Calculated properties

DFT (PBEsol) run on CuAgIn2Te4 in I-4 finished: volume = 31.3 Å³ per atom
DFT (PBEsol) run on Be1 Mo1 O4 in F-43m (remark: doubtful) finished: hole mass (harmonic mean over directions) = 2.405 m_e
DFT (r2SCAN) run on HfNbCN in P3m1 finished: density of states within about 0.2 eV of the Fermi level = 0.149 states/eV per atom, shear modulus (Hill average) = 160.3 GPa, Young's modulus (Hill average) = 404.8 GPa, elastic constant C11 = 550.1 GPa, elastic constant C12 = 172.8 GPa, elastic constant C13 = 127.0 GPa
DFT (r2SCAN) run on Al2 P1 Sb1 in P3m1 finished: calculated smallest direct gap = 0.710 eV
DFT (r2SCAN) run on zinc-blende AlP in F-43m finished: calculated band gap = 1.94 eV [lab value: band gap 2.5 eV (300 K)]
RPBE run on zinc-blende CdSe in F-43m, (001)-plane biaxial strain: +1% finished: hole mass (harmonic mean over directions) = 0.158 m_e, energy relative to the unstrained cell = 0.633 meV/atom, mean in-plane stress, positive in tension = 0.398 GPa [lab value: unstrained CdSe (P63mc): hole mass 0.6 m_e (density-of-states)]
PET-OMAD-S (machine-learned potential) run on Cl3 H1 Li4 in Pm-3m finished: volume = 15.0 Å³ per atom
PW91 run on AuSn2 in Fm-3m finished: volume = 26.2 Å³ per atom [lab value: AuSn2 (Pbca): volume 23.72 Å³/atom (diffraction)]
DFT-LDA run on Se4 Sn1 Zr1 in I-4 (remark: without LO-TO splitting) finished: top optical phonon = 273 cm⁻¹
DFT (PBE) run on ZrSiO4 in I41/amd finished: hole mass (harmonic mean over directions) = 2.447 m_e
DFT (PBEsol) run on cubic GaP, (111)-plane biaxial strain: -3% (remark: without LO-TO splitting) finished: top optical phonon = 380 cm⁻¹ [lab value: unstrained GaP (zinc blende, F-43m): highest zone-centre phonon 367.3 cm⁻¹ (300 K, Raman scattering)]
PET-MAD-S 1.6+D3(BJ) (machine-learned potential) run on MgHgS2 in P-4m2 finished: lowest optical phonon at the zone centre (negative if imaginary) = 53.07 cm⁻¹